We ran DFT-LDA on titanium vanadium oxide (TiVO4) [#8] (remark: doubtful: it includes the strain energy of another functional's geometry) and found that its ΔEf is -3.0 eV atom⁻¹. When willemite-II Si3N4 is calculated with PBE+D3(BJ) (remark: doubtful: it includes the strain energy of another functional's geometry), the ΔEf is -1.1 eV atom⁻¹. As measured, Si3N4 (P63) has a formation enthalpy of -828 kJ/mol (powder, 298.15 K, fluorine combustion calorimetry). We ran HSE06 hybrid DFT on wurtzite InN [P63mc] (+3% uniaxial strain along [0001]) and found that its calculated energy band gap is 0.2 eV. In the lab, unstrained InN (P63mc) shows a band gap of 0.7 eV (300 K, direct). We ran SCAN on ordered Al0.5In0.5Sb [#160] (remark: doubtful: it includes the strain energy of another functional's geometry) and found that its relative energy vs. P-4m2 ordering is 6.658 meV/atom. When cadmium manganese titanium oxide (CdMnTi2O6) [#146] (+1.5% (0001) biaxial strain) is calculated with LDA+U, the net magnetic moment μ is 0.5 μB/atom. When zirconium molybdenum iron germanide (ZrMo3Fe3Ge6) [#35] is calculated with PET-OMat-S (machine-learned potential) (remark: not the ground state), the bulk modulus B is 158 GPa. When magnesium scandium yttrium oxide (MgScYO4) [#39] (under 12 GPa) is calculated with GGA-PBE, the lattice parameter along the a axis is 5.387 Å, the lattice parameter b is 5.233 Å, the lattice parameter c is 11.02 Å, the density ρ is 4.749 g cm⁻³, the average nearest-neighbor distance ⟨dNN⟩ is 1.970 Å and the min. O–1NN distance is 1.924 Å. When PbWS2Se2 [Cm] is calculated with rVV10, the average distance from the Pb site to its 6 nearest neighbors is 2.963 Å. When K2Na2H4SeS3 [Cm] (+2.25% shear strain between [100] and [010]) is calculated with HSE03, the calculated energy band gap is 3.7 eV. When tetragonal Ta5Si3 is calculated with SCAN, the calculated energy band gap is 0.0 eV. Measurements on Ta5Si3 (I4/mcm) find a band gap of 0 eV (metallic, no gap). When barium lead hafnium oxide (BaPbHf2O6) [#123] (+1.5% (110) biaxial strain) is calculated with MACE-MPA-0 (machine-learned potential), the mean atomic volume is 15 Å3/atom. When lanthanum iron aluminum oxide (La2FeAlO6) [#148] is calculated with HSE06 hybrid DFT, the net magnetic moment μ is 0.3 μB/atom. When Na3SbS4 [#217] (-1% uniaxial deformation along [111]) is calculated with MACE-MPA-0+D3(BJ) (machine-learned potential), the mean atomic volume is 22 Å3/atom. As measured, unstrained Na3SbS4 (P-421c) has a volume of 23.39 Å³/atom (diffraction). When Pb6C5Ge [#157] is calculated with MACE-MPA-0 (machine-learned potential), the lowest optical-branch frequency at the BZ center (negative for an imaginary mode) is 51.13 cm^-1. When lithium tantalum niobium oxide (Li2TaNbO6) [#148] is calculated with PET-OMat-S (machine-learned potential) (remark: without LO-TO splitting), the highest Γ-point phonon frequency is 866 cm^-1. When lead silicide (PbSi3) [#115] is calculated with GGA-PBEsol, the calculated energy band gap is 0.0 eV.